KBaVO4 (Pnma): calculated and measured properties

Volume: calculated: r²SCAN+rVV10 16.63 Å³/atom; r2SCAN meta-GGA 16.98 Å³/atom; PBE0 17.13 Å³/atom | experiment: 17.08 Å³/atom (diffraction); 16.99 Å³/atom (diffraction)